Simulation summary

* orthorhombic ordered Zr0.25Hf0.75O2 (space group Pmmm, #47), neutral zirconium-on-hafnium antisite defect (ZrHf) (site 3 of 3), 24-atom cell: PBEsol0 calculated maximum gap around the Fermi energy 6.017 eV, calculated gap between the highest occupied and lowest unoccupied levels 6.017 eV
* rhombohedral ClCu3S3Te (space group R3m, #160): rev-vdW-DF2+U calculated maximum gap around the Fermi energy 1.252 eV, calculated gap between the highest occupied and lowest unoccupied levels 1.252 eV
* Ta3VO10 (space group Pm), N substituting for O (site 2 of 10), 10% N: PBEsol0 calculated maximum gap around the Fermi energy 2.055 eV, calculated gap between the highest occupied and lowest unoccupied levels 2.055 eV, total spin magnetic moment of the cell 1 Bohr magnetons, largest atomic spin magnetic moment 0.634 Bohr magnetons
* monoclinic HfMg4O8Ti (space group C2/m, #12), neutral missing oxygen atom (VO) (next to 1 Hf and 3 Mg), 28-atom cell: hybrid DFT (HSE06) calculated maximum gap around the Fermi energy 2.917 eV, calculated gap between the highest occupied and lowest unoccupied levels 0.992 eV
* monoclinic ordered WS1.75Se0.25 (space group Pm, #6), neutral missing sulfur atom (VS) (site 1 of 7), 24-atom cell: PBE0@PBE calculated maximum gap around the Fermi energy 1.513 eV, calculated gap between the highest occupied and lowest unoccupied levels 1.513 eV
* tetragonal zinc indium selenide (space group I-4, #82), neutral missing zinc atom (VZn), under -1% of biaxial strain in the (001) plane, 35-atom cell: hybrid DFT (HSE06) calculated maximum gap around the Fermi energy 1.422 eV, calculated gap between the highest occupied and lowest unoccupied levels 0.000 eV [lab value: undoped ZnIn2Se4 (defect chalcopyrite, I-4): band gap = 1.82 eV (298 K)]
* orthorhombic ordered AlP0.75As0.25 (space group Amm2, #38), under -1.2% of biaxial strain in the (001) plane: r²SCAN+rVV10 calculated maximum gap around the Fermi energy 1.455 eV, calculated gap between the highest occupied and lowest unoccupied levels 1.455 eV
* orthorhombic AlGaIn2Sb4 (space group Pmm2, #25), tellurium atom occupying an antimony lattice site (TeSb) (next to 2 Al and 2 In), 1 in 16: mBJ calculated maximum gap around the Fermi energy 0.668 eV, calculated gap between the highest occupied and lowest unoccupied levels 0.000 eV
* trigonal SSeSn (space group P3m1, #156), neutral sulfur-on-tin antisite defect (SSn) (next to 6 Se), 24-atom cell: HSE06@PBE calculated maximum gap around the Fermi energy 1.006 eV, calculated gap between the highest occupied and lowest unoccupied levels 1.006 eV [lab value: SSeSn (alloy, P-3m1): band gap = 1.59 eV (nanostructure, diffuse reflectance)]
* defect chalcopyrite CdGa2S4 (space group I-4): DFT (PBE) calculated maximum gap around the Fermi energy 2.062 eV, calculated gap between the highest occupied and lowest unoccupied levels 2.062 eV [lab value: band gap = 3.44 eV (298 K, direct; nature of gap disputed, absorption)]
* ilmenite-type lithium metaarsenate: mBJ calculated maximum gap around the Fermi energy 5.710 eV, calculated gap between the highest occupied and lowest unoccupied levels 5.710 eV
* rock-salt AgBr (space group Fm-3m): PBE+D3(BJ) calculated maximum gap around the Fermi energy 0.969 eV, calculated gap between the highest occupied and lowest unoccupied levels 0.969 eV [lab value: band gap = 2.5 eV (powder, UV-vis diffuse reflectance)]
* Ta2O5 (space group Cmmm), neutral O vacancy (site 3 of 3), 28-atom cell: HSE06@PBE calculated maximum gap around the Fermi energy 2.078 eV, calculated gap between the highest occupied and lowest unoccupied levels 2.078 eV [lab value: undoped Ta2O5 (phase not stated): band gap = 3.85 eV (crystalline)]
* wurtzite AlN (space group P63mc), neutral N interstitial, 48-atom cell: HSE06@PBE calculated maximum gap around the Fermi energy 2.195 eV, calculated gap between the highest occupied and lowest unoccupied levels 2.049 eV, total spin magnetic moment of the cell 1 Bohr magnetons, largest atomic spin magnetic moment 0.207 Bohr magnetons [lab value: undoped AlN (adamantine, P63mc): band gap = 6.2 eV (300 K)]
* hexagonal ordered InSe0.5S0.5 (space group P-6m2, #187): HSE06@PBE calculated maximum gap around the Fermi energy 1.237 eV, calculated gap between the highest occupied and lowest unoccupied levels 1.237 eV
* rhombohedral Al3O6Sc (space group R3, #146), calcium atom occupying a scandium lattice site (CaSc), 1 in 4: DFT (PBEsol) calculated maximum gap around the Fermi energy 4.869 eV, calculated gap between the highest occupied and lowest unoccupied levels 0.000 eV
* orthorhombic ordered Hf0.25Zr0.75O2 (space group Amm2, #38), tantalum atom occupying a zirconium lattice site (TaZr) (site 1 of 2), 1 in 6: r²SCAN0 calculated maximum gap around the Fermi energy 4.004 eV, calculated gap between the highest occupied and lowest unoccupied levels 2.353 eV, total spin magnetic moment of the cell 0.999 Bohr magnetons, largest atomic spin magnetic moment 0.743 Bohr magnetons
* monoclinic ordered GaP0.75As0.25 (space group Cm, #8), silicon atom occupying a phosphorus lattice site (SiP) (site 1 of 3), 8.33% Si: DFT (PBE) calculated maximum gap around the Fermi energy 0.942 eV, calculated gap between the highest occupied and lowest unoccupied levels 0.000 eV [lab value: GaP0.75As0.25 (alloy, F-43m): band gap = 2.12 eV (300 K, indirect, single-crystal epitaxial film, optical measurement)]
* orthorhombic AlInN8Sc6 (space group Pmmm, #47): DFT (PBE) calculated maximum gap around the Fermi energy 0.521 eV, calculated gap between the highest occupied and lowest unoccupied levels 0.521 eV
* Al2B3N5 (space group R3m), Si substituting for Al (site 2 of 2), 1 in 8: DFT (PBEsol) calculated maximum gap around the Fermi energy 2.583 eV, calculated gap between the highest occupied and lowest unoccupied levels 0.000 eV
* 2H-MoTe2 (space group P63/mmc): DFT (PBE) calculated maximum gap around the Fermi energy 0.724 eV, calculated gap between the highest occupied and lowest unoccupied levels 0.724 eV [lab value: band gap = 0.88 eV (2H, 300 K, infrared measurement at ambient conditions)]
* matlockite-type BrFPb: DFT (PBE) calculated maximum gap around the Fermi energy 2.585 eV, calculated gap between the highest occupied and lowest unoccupied levels 2.585 eV
* Ga3As2Sb (space group Cm): r²SCAN0 calculated maximum gap around the Fermi energy 2.025 eV, calculated gap between the highest occupied and lowest unoccupied levels 2.025 eV
* wittichenite BiCu3S3, selenium atom occupying a sulfur lattice site (SeS) (site 2 of 3), 1 in 12: hybrid DFT (HSE06) calculated maximum gap around the Fermi energy 1.540 eV, calculated gap between the highest occupied and lowest unoccupied levels 1.540 eV [lab value: undoped BiCu3S3 (P212121): optical gap = 1.45 eV (approximate value)]
* rhombohedral Al2GaInO6 (space group R3, #146): TPSS calculated maximum gap around the Fermi energy 3.062 eV, calculated gap between the highest occupied and lowest unoccupied levels 3.062 eV
* rhombohedral silver bismuth sulfide (space group R-3m, #166), neutral missing silver atom (VAg), 28-atom cell: r²SCAN+rVV10 calculated maximum gap around the Fermi energy 0.894 eV, calculated gap between the highest occupied and lowest unoccupied levels 0.000 eV [lab value: undoped AgBiS2 (alloy, Fm-3m): band gap = 0.98 eV (295 K, UV-Vis-NIR absorption)]
* B3 magnesium selenide, neutral selenium-on-magnesium antisite defect (SeMg), 32-atom cell: PW91 calculated maximum gap around the Fermi energy 1.478 eV, calculated gap between the highest occupied and lowest unoccupied levels 1.478 eV [lab value: undoped MgSe (zincblende, F-43m): band gap = 4.0 eV]
* tetragonal Al2InN6Sc3 (space group P4mm, #99): DFT (PBE) calculated maximum gap around the Fermi energy 0.445 eV, calculated gap between the highest occupied and lowest unoccupied levels 0.445 eV
* Ba3ZrHf2O9 (space group P4/mmm): B3LYP calculated maximum gap around the Fermi energy 5.250 eV, calculated gap between the highest occupied and lowest unoccupied levels 5.250 eV
* orthorhombic BaO6PbZr2 (space group Amm2, #38), neutral missing oxygen atom (VO) (6-fold site), 30-atom cell: HSE06@PBE calculated maximum gap around the Fermi energy 3.727 eV
* orthorhombic Cl4NaSc (space group Pbcn, #60), selenium atom occupying a chlorine lattice site (SeCl) (next to 1 Sc), 1 in 16: HSEsol calculated maximum gap around the Fermi energy 1.909 eV, calculated gap between the highest occupied and lowest unoccupied levels 1.855 eV, total spin magnetic moment of the cell 1 Bohr magnetons, largest atomic spin magnetic moment 0.529 Bohr magnetons
* monoclinic AlGa2In3N6 (space group Cm, #8), carbon atom occupying a nitrogen lattice site (CN) (site 6 of 6), 16.7% C: DFT (PBEsol) calculated maximum gap around the Fermi energy 0.423 eV, calculated gap between the highest occupied and lowest unoccupied levels 0.000 eV